DFT results

cubic CdCsCl3 (Pm-3m) by GW (G0W0@PBE) => calculated minimum direct band gap 4.543 eV [lab value: CdCsCl3 (P63/mmc): optical gap = 4.75 eV (optical absorption)]